Computed values

With PBE+D3(BJ), we obtain for TaMo2SnSe3S5 (P3m1) an atomic volume of 19.7 Å³ per atom.

With DFT-PBE, we obtain for a sheet of MoS2 a calculated energy gap of 1.66 eV.

Calculations on CoNi₃SiGe₃ (Pm, No. 6) (shear strain of +4.5% between the [100] and [010] directions) with WC yield a density of states within about 0.2 eV of the Fermi energy of 0.301 states/eV per atom.

With WC, we obtain for CsPbFBr₂ (P4/mmm, No. 123) (uniaxial strain ∥ [110]: -2.25%, transverse dimensions constant) a calculated minimum direct band gap of 1.376 eV.

With SevenNet-l3i5 (machine-learned potential), we obtain for Ni₇Ru (Im-3m, No. 229) a ΔHf of 0.13 eV atom⁻¹.

With MACE-MPA-0 (machine-learned potential), we obtain for SrAl₂PbO₆ (P4/mmm, No. 123) a ΔHf of -2.37 eV atom⁻¹.

Calculations on K2Te (P63/mmc) with HSE06@PBE yield a calculated energy gap of 2.55 eV.

With DFT-PBEsol, we obtain for A-type Lu2O3 (P-3m1) (remark: without LO-TO splitting) a highest phonon wavenumber at q = 0 (without LO–TO splitting) of 533 cm^-1. As measured, Lu2O3 (Ia-3) has a highest zone-centre phonon of 612 cm⁻¹ (Raman).

Calculations on Rh₂Ni (P-3m1, No. 164) with DFT-PBEsol yield a density of states within about 0.2 eV of the Fermi energy of 1.626 states/eV per atom, a Fermi-surface average of vF of 3.414 10⁵ m/s, a spin polarisation in the vicinity of the Fermi level of -12.15 %, a VRH shear modulus G of 141.1 GPa, a modulus of elasticity (Hill average) of 360.0 GPa and a C11 of 489.1 GPa.

Calculations on Ag₂InVO₅ (P4mm, No. 99) with DFT-PBEsol (remark: doubtful) yield a density of states within about 0.2 eV of the Fermi energy of 0.212 states/eV per atom.

Calculations on monoclinic WO₃ (P2₁/c, No. 14) with PET-OMAD-S (machine-learned potential) yield an atomic volume of 13.8 Å³ per atom. Experimentally, it has a volume of 13.22 Å³/atom (diffraction).

Calculations on LaScO₃ (P3m1, No. 156) with MACE-MPA-0 (machine-learned potential) yield a lowest ω_opt(Γ) (< 0 if imaginary) of 116.4 cm^-1.

With DFT-PBEsol, we obtain for GeSi₅N₈ (I-4, No. 82) (biaxial ε∥ = +1%, (001) plane) a strain along the (001) plane normal of -1.109 %.

Calculations on KNaTa₂S₆ (P4/mmm, No. 123) (pressure: 2 GPa) with DFT-PBE yield a calculated energy gap of 0.00 eV.

With WC, we obtain for Fe (Im-3m, No. 229) (biaxial ε∥ = -0.8%, (001) plane) a total magnetic moment per atom of 2.01 μB per atom. In the lab, unstrained Fe (Im-3m) shows a saturation moment per atom of 2.22 μB (from saturation magnetisation).

With DFT-PBE, we obtain for DyPtBi (F-43m) (+1% biaxial strain in the (001) plane) (remark: doubtful: the cells may be in different spin or electronic states, so their differences needn't come from the stated change) a total magnetic moment per atom of 1.60 μB per atom.